Simulation summary

Within PBEsol, tetragonal Sc3Y2N5 (I4/mmm, #139) is found to have an enthalpy of formation of -1.95 eV/atom.
Within PBEsol, monoclinic In5AlPAs5 (Pm, #6) is found to have an enthalpy of formation of -0.23 eV/atom.
GaAl5PSb3As2 (Pm) was studied in PET-OMat-S (machine-learned potential), where its enthalpy of formation equals -0.28 eV/atom.
Within LDA, orthorhombic Hg3AuS2 (Pmma, #51) (remark: doubtful: it includes the strain energy of another functional's geometry) is found to have an enthalpy of formation of -0.01 eV/atom.
Within rev-vdW-DF2, a two-dimensional structure of rhombohedral FeRuBr6 (R3, #146) (1 layer) (remark: doubtful) is found to have an enthalpy of formation of -0.53 eV/atom.
Within PBEsol, tetragonal ScCd2CuS4 (I-42m, #121) is found to have an enthalpy of formation of -0.89 eV/atom.
Within LDA, orthorhombic Al2SiO5 (Cmcm, #63) (remark: doubtful: it includes the strain energy of another functional's geometry) is found to have an enthalpy of formation of -3.20 eV/atom. Experimentally, Al2SiO5 (sillimanite, Pnma) has a formation enthalpy of -2589.1 kJ/mol (298 K).
Within PET-MAD-S 1.6 (machine-learned potential), monoclinic In6P4SbAs (C2, #5) is found to have an enthalpy of formation of -0.33 eV/atom.
Within AM05, B1 NaBr is found to have an enthalpy of formation of -1.68 eV/atom. When it is measured, the formation enthalpy is -359.8 kJ/mol (B1, 298 K).
GePb3C3Sn (Pmm2) was studied in LDA, where its enthalpy of formation equals 1.11 eV/atom.
Within PBEsol, TaS2 (R-3m) (remark: doubtful: it includes the strain energy of another functional's geometry) is found to have an enthalpy of formation of -1.10 eV/atom. As measured, TaS2 (hexagonal) has a formation enthalpy of -354 kJ/mol (298 K).
KPb2 (Fd-3m) was studied in WC (remark: doubtful: it includes the strain energy of another functional's geometry), where its enthalpy of formation equals -0.17 eV/atom.
CGeSi4 (Imm2) was studied in PBE (remark: doubtful: it includes the strain energy of another functional's geometry), where its enthalpy of formation equals 0.29 eV/atom.
trigonal Zn2MgSe3 (P3m1, #156) was studied in SevenNet-l3i5 (machine-learned potential), where its enthalpy of formation equals -0.88 eV/atom.
monoclinic Ag2As2S3TeSe2 (Cm, #8) was studied in PBE, where its enthalpy of formation equals 0.01 eV/atom.
Within LDA, hexagonal CoRh (P-6m2, #187) (remark: doubtful: it includes the strain energy of another functional's geometry) is found to have an enthalpy of formation of 0.09 eV/atom.
Within r2SCAN, Pb4SnSe5 (I4/mmm) (remark: doubtful: it includes the strain energy of another functional's geometry) is found to have an enthalpy of formation of -0.62 eV/atom.
Within PBEsol, orthorhombic AgCa (Cmcm, #63) is found to have an enthalpy of formation of -0.31 eV/atom. In experiments on it, the formation enthalpy is -56 kJ/mol (by solution calorimetry).
Within LDA, tetragonal Mo5Ti (P4/mmm, #123) (remark: doubtful: it includes the strain energy of another functional's geometry) is found to have an enthalpy of formation of -0.08 eV/atom.
Within PET-MAD-S 1.6 (machine-learned potential), rhombohedral Zn3Cd2S4Se (R3m, #160) is found to have an enthalpy of formation of -0.89 eV/atom.
Within r2SCAN, hexagonal BiBa3Na3P2 (P-6, #174) is found to have an enthalpy of formation of -0.95 eV/atom.
Within LDA, Ag5PS4 (Cmc21) (remark: doubtful: it includes the strain energy of another functional's geometry) is found to have an enthalpy of formation of -0.12 eV/atom.
orthorhombic BaCl2 was studied in r2SCAN, where its enthalpy of formation equals -2.93 eV/atom. Experimentally, it has a formation enthalpy of -858.5 kJ/mol (298 K, experimental value from the JANAF tables).
Within PBEsol, orthorhombic Sn2GeSi (Pmm2, #25) is found to have an enthalpy of formation of 0.11 eV/atom.
monoclinic NbTaSc2O8 (C2, #5) was studied in LDA, where its enthalpy of formation equals -3.70 eV/atom.
orthorhombic ZnMg3F8 (Immm, #71) was studied in SevenNet-l3i5+D3(BJ) (machine-learned potential), where its enthalpy of formation equals -3.30 eV/atom.
Within LDA, trigonal PbGeCSi (P3m1, #156) (remark: doubtful: it includes the strain energy of another functional's geometry) is found to have an enthalpy of formation of 0.63 eV/atom.
Ba2ZnCdO2Se2 (Pm) was studied in LDA (remark: doubtful: it includes the strain energy of another functional's geometry), where its enthalpy of formation equals -1.68 eV/atom.
A two-dimensional structure of α-TiBr3 (1 layer) was studied in MACE-MPA-0 (machine-learned potential) (remark: doubtful: it includes the strain energy of another functional's geometry), where its enthalpy of formation equals -1.40 eV/atom.
Within r2SCAN+rVV10, monoclinic Bi3SbS2Te4 (Cm, #8) is found to have an enthalpy of formation of -0.29 eV/atom.
rhombohedral Cd5S4Te (R3m, #160) was studied in MACE-MPA-0 (machine-learned potential), where its enthalpy of formation equals -0.58 eV/atom.
Within PET-OMat-S+D3(BJ) (machine-learned potential), monoclinic Al2In4Se3S3 (Cm, #8) is found to have an enthalpy of formation of -0.59 eV/atom.